Calculated properties

Calculations on orthorhombic CoFeB2 (No. 38) with rMS-RPBEl (remark: doubtful) yield a magnetic moment per atom of 0.09 μB/atom.
Calculations on trigonal TlPbGaCl6 (No. 143) with r²SCAN yield a crystal density of 4.777 g/cm3, a nearest-neighbor distance averaged over all atoms of 2.512 Å, a lattice parameter along the a axis of 6.850 Å, a c-axis lattice parameter of 5.937 Å and a first-shell ⟨d⟩ at the Cl site of 2.383 Å.
Calculations on orthorhombic Ti2C (No. 63) (in the Ti2O lattice) with LDA yield an electronic DOS in a window of about ±0.2 eV centered on the Fermi energy of 0.581 states/eV per atom.
With BLYP, we obtain for rock-salt BaTe (0.5 GPa) a CBM effective mass of 0.37 m_e.
With HSE06, we obtain for tetragonal Y2CuZnAs2O2 (No. 115) ((110) biaxial strain, ε = +2.4%) a lowest optical phonon frequency at Γ (imaginary shown as negative) of 39.82 cm⁻¹.
Calculations on CuGePSe (R3m) with r²SCAN yield an electronic DOS in a window of about ±0.2 eV centered on the Fermi energy of 0.129 states/eV per atom.
With PBEsol, we obtain for monoclinic La3Y2Si2O12 (No. 12) an electronic DOS in a window of about ±0.4 eV centered on the Fermi energy of 0.560 states/eV per atom, an isotropic shear modulus μ (Hill approximation) of 62.91 GPa, a modulus of elasticity (Hill average) of 166.4 GPa, a highest Gamma-point phonon wavenumber of the calculated cell of 686.5 cm⁻¹, a Hill-averaged Poisson ratio of 0.323 and a polycrystalline P-wave velocity of 6.572 km s⁻¹.
With MACE-MPA-0+D3(BJ) (machine-learned potential), we obtain for tetragonal Ba3TiSe5 (No. 140) an incompressibility of 37 GPa.
Calculations on tetragonal AgAlSe2 (No. 115) with PBEsol+D3(BJ) yield a volume of 23.4 Å³/atom. Experiment gives AgAlSe2 (I-42d) a volume of 23.83 Å³/atom (diffraction).
Calculations on rhombohedral Mo2CrMn3 (No. 166) ((0001) in-plane biaxial strain of +1%, no out-of-plane cell relaxation) with r²SCAN (remark: without LO-TO splitting) yield an ω_max(Γ) of 321 cm⁻¹.
With PBEsol, we obtain for monoclinic W2TiMoSi4 (No. 6) an incompressibility of 219 GPa.
With r²SCAN, we obtain for AuCd-type MoPt an electronic DOS in a window of about ±0.2 eV centered on the Fermi energy of 0.660 states/eV per atom and an average Fermi velocity of 4.002 10⁵ m/s.
With MACE-MPA-0 (machine-learned potential), we obtain for rock-salt CaO (Fm-3m) a volume of 14.1 Å³/atom. When CaO (Fm-3m) is measured, the volume is 13.95 Å³/atom (298 K, diffraction).
With r²SCAN, we obtain for ZnZrNi2 (P4/mmm) (on the lattice of MgZrNi2) a ρλ perpendicular to the c-axis of 10.54 10⁻¹⁶ Ω m² and a (ρλ)_c of 11.13 10⁻¹⁶ Ω m².
Calculations on trigonal Pt2CuAl2 (No. 156) with PET-OMat-S (machine-learned potential) yield an isotropic shear modulus μ (Hill approximation) of 35.28 GPa, a modulus of elasticity (Hill average) of 98.08 GPa, a c11 of 204.5 GPa, a c12 of 126.3 GPa, a c13 of 115.6 GPa and a c33 of 214.2 GPa.
Calculations on Pb2TeBr2 (R-3m) with optB88-vdW yield a hole effective mass m_h* harmonically averaged over directions of 0.699 m_e, an isotropic shear modulus μ (Hill approximation) of 11.32 GPa, a modulus of elasticity (Hill average) of 29.11 GPa, a c11 of 44.68 GPa and a c12 of 14.04 GPa.